## La2Ag2Al [Immm, No. 71]
SevenNet-0 (machine-learned potential) results
G_H: 11.47 GPa
polycrystalline Young's modulus (Hill): 32.10 GPa
polycrystalline Poisson's ratio ν (Hill average): 0.400
longitudinal wave velocity of the polycrystalline aggregate: 3.200 km s⁻¹
transverse acoustic velocity v_T in polycrystalline form: 1.307 km s⁻¹
Θ_D (elastic): 149.1 K

## TiPdZn2 [Imm2, No. 44]
HSE06 results
electronic DOS in a window of about ±0.4 eV centered on the Fermi energy: 0.384 states/eV per atom

## Y2ScRh3Ni6 [C2/m, No. 12]
r²SCAN results
cell volume per atom: 14.4 Å³/atom

## OsO4 [I-42m, No. 121], external pressure of 8 GPa
r²SCAN+D3(BJ) results
cell volume per atom: 12.2 Å³/atom
experimental value: OsO4 (C2) at ambient pressure: volume = 16.43 Å³/atom (diffraction)

## WCo2 [Cmcm, No. 63]
r²SCAN results
formation energy: 0.21 eV atom⁻¹

## Cu3VSe3Te [R3m]
HSE06 results
theoretical smallest direct gap: 1.934 eV

## AgCuMgSnTe4 [I-4, No. 82]
MACE-MPA-0 (machine-learned potential) results
remark: without LO-TO splitting
highest-frequency Γ mode without LO–TO splitting: 225 cm⁻¹

## Li2O [Fm-3m]
HSE06 results
theoretical band gap E_g: 6.66 eV
experimental value: band gap = 8.0 eV (single crystal)